PET-MAD-S 1.6 (machine-learned potential) run on 3C-SiC finished: volume = 10 Å³/atom; vs observed: volume = 10.35 Å³/atom (diffraction)
r²SCAN run on AlTa (P3m1), in the AlW lattice finished: mean nearest-neighbor separation = 2.760 angstrom, average nearest-neighbor distance at the 12-coordinate Ta site = 2.832 angstrom
GGA-PBEsol run on HfSe₂ (Fm3̄m) finished: volume = 23 Å³/atom
PBE+D3(BJ) run on CdHgBr2I2 (P-4m2) finished: volume = 37 Å³/atom
PBE0 run on Ca₄PTaS₈ (C2/m) finished: calculated lowest direct band-gap energy E_dir = 0.926 eV
GGA-PBEsol run on rock-salt NbC finished: bulk modulus B0 = 321 GPa; vs observed: bulk modulus = 300 GPa (ultrasonic)
LDA run on TiMo₂Al (Fm3̄m), in the TiRu₂Al lattice finished: mean nearest-neighbor separation = 2.591 angstrom, average nearest-neighbor distance at the 8-coordinate Mo site = 2.591 angstrom
GGA-PBEsol run on Cu₂AsCl (P3m1), (0001)-plane biaxial strain: +2% finished: electronic DOS in a window of about ±0.2 eV centered on the Fermi energy = 0.412 states/eV per atom, mean Fermi velocity ⟨vF⟩ = 4.670 10⁵ m/s, energy relative to the unstrained structure = 3.238 meV per atom, average in-plane normal stress (+ tensile, − compressive) = 1.655 GPa
PBE+U run on Na₃BiMn₂O₆ (Fddd) finished: maximum local spin moment = 4.600 Bohr magnetons
GGA-PBE run on LaLuO3 (Pnma), -1.5% uniaxial strain along [010] finished: distance from Lu to its farthest first-shell neighbor = 2.220 angstrom, mean ε_trans = 0.410 %
GGA-PBE run on cubic LaAlO₃ (Pm3̄m), (111)-plane biaxial strain: +2% (remark: doubtful) finished: hole eff. mass (directional harmonic avg.) = 0.873 m0
SevenNet-l3i5 (machine-learned potential) run on BaSnRu₂O₆ (P4/mmm) finished: bulk modulus B0 = 168 GPa